filled skutterudite LaFe4P12, (001) biaxial strain, ε = +0.75% by r2SCAN+rVV10 -> calculated Eg 0.00 eV; vs measured: unstrained LaFe4P12 (Im-3): band gap 0 eV (a metal, no gap)